First-principles data

compound  space group  experiment  method  volume [Å3/atom]
TiCaN2  P4/nmm  TiCaN2 (Pmmn): volume 13.41 Å³/atom (293 K, diffraction)  PBE  14